PBE gives PtCo (space group Pm$\bar{3}$m, no. 221) a net magnetic moment of 1.2 μB/atom. In the lab, PtCo (P4/mmm) shows a net moment of 1.2 μB/atom.

PBEsol gives tantalum(III) nitride (space group I4$_1$md, no. 109) a volume of 11 Å³/atom. When TaN (P6/mmm) is measured, the volume is 11.28 Å³/atom (diffraction).

PBEsol predicts that GaNi$_4$CuSe$_8$ (space group F$\bar{4}$3m, no. 216) (+1.5% biaxial strain in the (110) plane, other dimensions held) has a density of states within about 0.4 eV of the Fermi level of 0.592 states/eV per atom and an energy relative to the unstrained cell of 4.561 meV/atom.

r²SCAN gives wurtzite HgSe (space group P63mc) (remark: doubtful) a formation energy of -0.2 eV/atom. In experiments on HgSe (α, F-43m), the formation enthalpy is -57 kJ/mol (298.15 K, third-law evaluation, uncertainty 20, torsion-effusion vapour pressure).

PET-OMat-S (machine-learned potential) gives aluminium antimonide (space group Pa$\bar{3}$, no. 205) (remark: without LO-TO splitting) a highest zone-center phonon frequency of 290 cm-1. As measured, AlSb (F-43m) has a highest zone-centre phonon of 319 cm⁻¹ (infrared reststrahlen reflectivity).

HSE06@PBE gives ordered In$_{0.5}$GaAl$_{0.5}$O$_3$ (space group R3, no. 146) (-2.25% uniaxial strain along [1-100], other dimensions held) a theoretical smallest direct gap of 5.001 eV.

HSE06@PBE gives ordered Ca$_{0.5}$Sr$_{0.5}$O$_2$ (space group I422, no. 97) (+3% uniaxial strain along [001], other dimensions held) a theoretical band gap of 4.6 eV.

r²SCAN predicts that WMoN2 (space group Cc) has a lattice constant a of 5.739 Å, a lattice constant b of 10.04 Å, a lattice constant c of 5.659 Å, a density of 12.54 g/cm³, a mean distance to the nearest neighbour of 2.156 Å and a β of the conventional cell of 90.00 °.

rVV10 predicts that Al$_4$Ga$_2$N$_3$Sb$_3$ (space group P3m1, no. 156) (at 2 GPa) has a density of states within about 0.4 eV of the Fermi level of 0.302 states/eV per atom.

SevenNet-l3i5 (machine-learned potential) gives rock-salt CaO (space group Fm-3m) a volume of 14 Å³/atom. When CaO (Fm-3m) is measured, the volume is 13.92 Å³/atom (298 K, diffraction).

PBEsol gives rock-salt barium monotelluride (space group Fm$\bar{3}$m, no. 225) a theoretical band gap of 1.5 eV.

B3LYP gives In$_3$PAs$_2$ (space group P3m1, no. 156) a theoretical smallest direct gap of 0.668 eV. When In3PAs2 (alloy, F-43m) is measured, the band gap is 0.7 eV (0 K, transmission edge and photoluminescence).

BLYP gives indium monoarsenide (space group P6$_3$/mmc, no. 194) a volume of 26 Å³/atom. In experiments on InAs (F-43m), the volume is 27.79 Å³/atom (diffraction).

MACE-MPA-0 (machine-learned potential) predicts that Au$_3$Co$_3$Ru$_2$ (space group P4mm, no. 99) has a lowest optical phonon at the zone centre (negative if imaginary) of 63.38 cm⁻¹.

GW (G0W0 from PBE) predicts that Cd2SSe (space group P-4m2) has a theoretical smallest direct gap of 1.289 eV.

PBE predicts that InLi7O4 (space group Pmmm) (remark: doubtful: it includes the strain energy of another functional's geometry) has a formation energy of -1.4 eV/atom.

PET-OMat-S (machine-learned potential) gives MnCaAsBr (space group Pmm2, no. 25) (remark: not the ground state) a shear modulus (Hill average) of 16.68 GPa, a Young's modulus (Hill average) of 43.02 GPa, a Poisson's ratio (Hill average) of 0.289, a longitudinal speed of sound in a polycrystal of 3.701 km/s, a transverse speed of sound in a polycrystal of 2.015 km/s and an elastic Debye temperature of 228.1 K.

LDA predicts that a 2D form of tantalum iridium tetratelluride (-0.5% biaxial strain in its plane) has a work function of 4.7 eV.

SevenNet-l3i5 (machine-learned potential) gives orthorhombic iron diselenide (-1% biaxial strain in the (010) plane) a volume of 17 Å³/atom. When unstrained FeSe2 (Pnnm) is measured, the volume is 16.61 Å³/atom (diffraction).

PBEsol predicts that AlGaInN$_3$ (space group P3m1, no. 156) has an elastic constant C33 of 364.2 GPa, an elastic constant C44 of 67.22 GPa, a Poisson's ratio (Hill average) of 0.290, a Vickers hardness (empirical estimate) of 12.41 GPa, a longitudinal speed of sound in a polycrystal of 7.007 km/s and a transverse speed of sound in a polycrystal of 3.809 km/s.

optB88-vdW predicts that K$_3$Sb$_2$Cl$_9$ (space group P321, no. 150) (+1.5% biaxial strain in the (0001) plane) has a mean electron effective mass of 0.96 m_e.

PET-OMAD-S (machine-learned potential) gives CuNaCl$_2$ (space group Amm2, no. 38) a formation energy of -1.0 eV/atom.

LDA predicts that MnFe2Ni3 (space group P2/m) (-2.25% biaxial strain in the (001) plane, other dimensions held) has a net magnetic moment of 1.2 μB/atom.

PBE gives TlSbZr$_2$O$_6$ (space group Amm2, no. 38) (remark: doubtful: it includes the strain energy of another functional's geometry) a formation energy of -2.3 eV/atom.